CdO in I4/mcm, No. 140, N_O, 1 out of 16 / GGA-PBEsol / substitution energy 4.34 eV
Zr2Ta2AlC3 in P3m1, No. 156, B_C (site 4 of 6), 1 out of 24 / GGA-PBEsol / substitution energy 0.61 eV
Sc2Rh5B2Si in P4/mbm, No. 127 / rMS-RPBEl / density of states within about 0.4 eV of the Fermi level 0.249 states/eV per atom
SrNi2As2O8 in R-3, No. 148, V_Ni^{×}, relative to the pure elements, supercell of 52 atoms / HSE06 (remark: doubtful: it includes the strain energy of another functional's geometry) / defect formation energy 6.86 eV
Ge2Ga2Bi2SeS in Pm / HSE06+D3 / calculated band gap 0.47 eV
4H-GeC, V_Ge^{×} (site 2 of 2), 32 atoms per supercell / PBEsol+D3(BJ) (remark: doubtful) / net spin moment of the cell 0.437 μB / largest spin moment on one atom 0.166 μB
Sc2NbSi2 in P4/mbm, Zr substituting for Nb, 1 in 6 / PET-OMat-S (machine-learned potential) / substitution energy -0.12 eV
Co2Ge in Pnma, No. 62 / GGA-PBEsol / net moment 0.26 μB per atom
Mo3Cu4Al4 in Cm, Ag substituting for Cu (site 4 of 4), 1 in 12 / HSE06 / substitution energy 0.90 eV
Hf2VS4Te2, Cl_S (next to 1 Hf and 2 V) in a sheet, 1 out of 12 / HISS (remark: doubtful: this k-mesh is coarse for a metal) / work function 5.95 eV
In6Se3S2 in C2/m, No. 12, V_Se^{×} (6-fold site), 33 atoms per supercell / r²SCAN / mean outward shift of the defect site's first shell of neighbours -0.271 Å / largest shift of a host atom 1.059 Å
YPt4Ge (001) in Pmma, No. 51, 20.5 Å slab / HSE06 / work function 3.82 eV
PbTe (11-20) in P6_3/mmc, No. 194, 9.0 Å slab / LDA / ionization potential 4.61 eV [experimental value: PbTe (Fm-3m): ionisation energy = 5 eV (photoemission threshold)]
ZnGeO3 in Pnma, No. 62, Si_Ge, 1 out of 8 / r²SCAN / lattice constant a 5.054 Å / lattice constant b 7.275 Å / lattice constant c 4.969 Å / mean distance from the doped site to its 6 nearest neighbours 1.821 Å / change in volume per atom -1.365 %
KTaO3 in Amm2, No. 38 / optB88-vdW / volume 12.9 Å³ per atom [experimental value: KTaO3 (Pm-3m): volume = 12.69 Å³/atom (298 K, diffraction)]
GeSb2Se2Te2 in Cm, Bi substituting for Te (next to 3 Ge and 3 Sb), 1 in 12 / HSE06 (remark: doubtful: it includes the strain energy of another functional's geometry) / substitution energy 0.73 eV